DFT results

## AsI3 [R-3]
BEEF-vdW results
average volume per atom: 48.4 A^3/atom
experimental value: volume 40.19 Å³/atom (diffraction)

## AlPd2 [Pnma]
vdW-DF3-opt2 results
average volume per atom: 14.4 A^3/atom

## spinel Cr2FeS4 [Fd-3m]
RPBE results
average volume per atom: 18.1 A^3/atom
experimental value: volume 17.85 Å³/atom (diffraction)

## xenotime YPO4 [I4_1/amd]
PBE+D3 results
average volume per atom: 12.0 A^3/atom
experimental value: volume 11.87 Å³/atom (diffraction)